Within r2SCAN, RhPdSn₆ (C2/m) is found to have an atomic volume of 24 Å^3/atom.

Li₄Tb₃ErTe₈ (R3̄m) was studied in r²SCAN+rVV10, where its atomic volume equals 28 Å^3/atom.

Within r2SCAN, Fe5Ni4Cu (P-1) is found to have an atomic volume of 11 Å^3/atom.

Within r2SCAN, ZnCo₂Se₄ (Fd3̄m) is found to have an atomic volume of 18 Å^3/atom.

Within r2SCAN, Li₃Ag(NO₃)₄ (R32) is found to have an atomic volume of 10 Å^3/atom.

Within r²SCAN+rVV10, Cs2YPaS4 (P2/m) is found to have an atomic volume of 29 Å^3/atom.

Sr₈CuGa₂ (C2/m) was studied in r2SCAN, where its atomic volume equals 38 Å^3/atom.

Eu3Pt2 (R-3) was studied in r2SCAN, where its atomic volume equals 27 Å^3/atom.

Within r2SCAN, PrAu₂Al₂ (P4/nmm) is found to have an atomic volume of 20 Å^3/atom.

Within r2SCAN, CsNa2CuO2 (I4/mmm) is found to have an atomic volume of 18 Å^3/atom.

Within r2SCAN, TaW₇ (Im3̄m) is found to have an atomic volume of 16 Å^3/atom.

Within r²SCAN+U+rVV10, BiW₂O₂Cl₈ (P1̄) is found to have an atomic volume of 24 Å^3/atom.

SrPt₂Ga₂ (I4/mmm) was studied in r2SCAN, where its atomic volume equals 20 Å^3/atom.

Y₄AlAt₅ (C2/m) was studied in r²SCAN+rVV10, where its atomic volume equals 36 Å^3/atom.

Within r2SCAN, Y2Cu3Sn6 (I4mm) is found to have an atomic volume of 22 Å^3/atom.

In experiments on LaSF (P4/nmm), the volume is 18.96 Å³/atom (diffraction). Within r2SCAN, LaSF (P63/mmc) is found to have an atomic volume of 24 Å^3/atom.

BiInV₂O₈ (P3̄m1) was studied in r2SCAN, where its atomic volume equals 15 Å^3/atom.

C₁₄H₁₅ClN₂O₂S (P1̄) was studied in r²SCAN+rVV10, where its atomic volume equals 10 Å^3/atom.

Within r2SCAN, HoCoSi (Pnma) is found to have an atomic volume of 16 Å^3/atom.

Experiment gives BaSn2 (P-3m1) a volume of 34.65 Å³/atom (293 K, diffraction). Within r2SCAN, BaSn₂ (P3̄m1) is found to have an atomic volume of 36 Å^3/atom.

K₄CuGe₂O₇ (P1̄) was studied in r2SCAN, where its atomic volume equals 18 Å^3/atom.

Experiment gives VOF3 (P21/c) a volume of 13.02 Å³/atom (183 K, diffraction). Within r2SCAN, VOF₃ (P4₁) is found to have an atomic volume of 12 Å^3/atom.

Within r2SCAN, V₁₂Si₃P (Pmmm) is found to have an atomic volume of 13 Å^3/atom.

Ti₂Ir₅Ge (Pbam) was studied in r2SCAN, where its atomic volume equals 14 Å^3/atom.